Simulation summary

Task: estimate the MACE-MPA-0 (machine-learned potential) result for VMo5Si2 [P-4m2].
Answer: volume 14.6 Å³/atom

Task: estimate the r2SCAN meta-GGA result for monoclinic SrMg3PbN4 (strontium magnesium lead nitride) [Cm, #8] (+1.5% uniaxial strain along [001]).
Answer: volume 14.8 Å³/atom

Task: estimate the r2SCAN meta-GGA result for CsCl-type AlRu (+1.6% biaxial strain in the (110) plane).
Answer: volume 13.5 Å³/atom
Experimentally, unstrained AlRu (Pm-3m) has a volume of 13.39 Å³/atom (diffraction).

Q: What does rev-vdW-DF2 give for monoclinic intermetallic Ta2Mo3 [C2/m, #12]?
A: The volume is 16.4 Å³/atom.

Task: estimate the MACE-MPA-0 (machine-learned potential) result for trigonal Ca3Nb2TiO9 (calcium niobium titanium oxide) [P-3m1, #164].
Answer: volume 12.7 Å³/atom

Q: What does MACE-MPA-0 (machine-learned potential) give for orthorhombic intermetallic SrYMg4Pt2 [Amm2, #38] (+2% uniaxial strain along [100])?
A: The volume is 23.4 Å³/atom.

Task: estimate the r2SCAN+D3(BJ)-ATM result for Hf2V3Rh [R-3m].
Answer: volume 16.0 Å³/atom

Q: What does HSE06 hybrid DFT give for trigonal ordered Rb0.5K2.5P [P3m1, #156]?
A: The volume is 36.2 Å³/atom.

Q: What does HSE06 hybrid DFT give for orthorhombic ordered Ta0.5Nb0.5As [Imm2, #44] (-1.2% biaxial strain in the (001) plane)?
A: The volume is 16.9 Å³/atom.

Task: estimate the DFT-LDA result for TaPd7 [C2/m].
Answer: volume 14.3 Å³/atom

Task: estimate the r2SCAN meta-GGA result for NaLuTe2 [R-3m].
Answer: volume 30.6 Å³/atom

Task: estimate the DFT (PBEsol) result for tetragonal intermetallic Sc4FePt [P4/mmm, #123].
Answer: volume 19.2 Å³/atom

Q: What does rVV10 give for orthorhombic MnNiO2F2 [Cmmm, #65] (remark: not the ground state)?
A: The volume is 10.8 Å³/atom.

Task: estimate the HSEsol result for orthorhombic intermetallic VSn2 [Fddd, #70].
Answer: volume 19.3 Å³/atom
Experiment gives it a volume of 20.24 Å³/atom (diffraction).

Task: estimate the DFT (PBEsol) result for orthorhombic Ca2CoCuO4 (calcium cobalt copper oxide) [Cmmm, #65].
Answer: volume 11.7 Å³/atom

Task: estimate the r2SCAN meta-GGA result for antifluorite OsK2Br6.
Answer: volume 30.8 Å³/atom
When it is measured, the volume is 30.35 Å³/atom (diffraction).